In the lab, unstrained S2Sn (4-layer polytype, P63mc) shows a band gap of 2.22 eV (optical absorption). Within HSEsol, 4H-S2Sn (-2.4% uniaxial strain along [11-20]) is found to have a calculated E_gap of 1.9 eV.